{"formula": "U2AsPS2", "sg": "P4/nmm", "case": "2/2 superlattice", "xc": "DFT (PBEsol)", "V/N [Å³/atom]": 18.5}
{"formula": "HfPdRuCu", "sg": "P4/mmm", "case": "1/1 superlattice", "xc": "PET-OMAD-S (machine-learned potential)", "V/N [Å³/atom]": 14.6}
{"formula": "VWB4", "sg": "Pmma", "case": "2/2 superlattice", "xc": "hybrid DFT (HSE06)", "V/N [Å³/atom]": 8.2}
{"formula": "HfNbSi", "sg": "Ima2", "xc": "DFT (r2SCAN)", "V/N [Å³/atom]": 17.3}
{"formula": "Nb2Mo4Co3Ru3", "sg": "Pmm2", "case": "2/2 superlattice", "xc": "DFT (PBEsol)", "V/N [Å³/atom]": 13.9}
{"formula": "TaMoVCrC2", "sg": "Pm", "case": "2 + 2 superlattice", "xc": "r2SCAN+rVV10", "V/N [Å³/atom]": 11.6}
{"formula": "V4Cr", "sg": "R-3m", "xc": "MACE-MPA-0 (machine-learned potential)", "V/N [Å³/atom]": 12.9}
{"formula": "Mg2TaPd3", "sg": "P4/mmm", "xc": "hybrid DFT (HSE06)", "V/N [Å³/atom]": 15.8}
{"formula": "chalcopyrite CuGaTe2", "xc": "DFT (PBEsol)", "V/N [Å³/atom]": 26.8}
{"formula": "ScHf2As", "sg": "Cmcm", "xc": "DFT (r2SCAN)", "V/N [Å³/atom]": 20.5}
{"formula": "PdAg2Au2", "sg": "Pmmm", "case": "1 + 1 superlattice", "xc": "EAM (force field)", "V/N [Å³/atom]": 16.4}
{"formula": "SnSeS", "sg": "P-3m1", "case": "4/4 superlattice", "xc": "r2SCAN+D3(BJ)", "V/N [Å³/atom]": 24.6}
{"formula": "K2CeI5Br", "sg": "Cm", "xc": "DFT (r2SCAN)", "V/N [Å³/atom]": 44.1}
{"formula": "TaNbWAl", "sg": "P4mm", "case": "3/3 superlattice", "xc": "DFT (r2SCAN)", "V/N [Å³/atom]": 16.8}
{"formula": "In2BrCl", "sg": "P4/mmm", "case": "1 + 1 superlattice", "xc": "PET-OMat-S (machine-learned potential)", "V/N [Å³/atom]": 35.8}
{"formula": "CaLaTeSe", "sg": "P4mm", "case": "4/4 superlattice", "xc": "HSE12", "V/N [Å³/atom]": 30.3}
{"formula": "Pd3S", "sg": "Cmcm", "xc": "PET-MAD-S 1.6 (machine-learned potential)", "V/N [Å³/atom]": 15.8}
{"formula": "MnWP2", "sg": "P63/mmc", "xc": "PET-OMat-S (machine-learned potential)", "V/N [Å³/atom]": 13.6}
{"formula": "K4ZnCdPbSn", "sg": "Cm", "xc": "DFT (PBEsol)", "V/N [Å³/atom]": 35.9}
{"formula": "Mo2NiPt", "sg": "P2/m", "case": "2/2 superlattice", "xc": "EAM (force field)", "remark": "doubtful: it relaxed to a cell whose proportions differ from the given one's by over 8%", "V/N [Å³/atom]": 14.9}
{"formula": "AgAlO2", "sg": "P63/mmc", "xc": "PBEsol+D3", "V/N [Å³/atom]": 10.9, "experiment": "volume = 11.09 Å³/atom (diffraction)"}
{"formula": "TiPtSi", "sg": "Pnma", "xc": "DFT (PBEsol)", "V/N [Å³/atom]": 14.5}
{"formula": "HfScGa4", "sg": "Pmma", "case": "2/2 superlattice", "xc": "DFT (r2SCAN)", "V/N [Å³/atom]": 17.2}
{"formula": "Ta4WRu3", "sg": "P4/mmm", "xc": "hybrid DFT (HSE06)", "V/N [Å³/atom]": 15.9}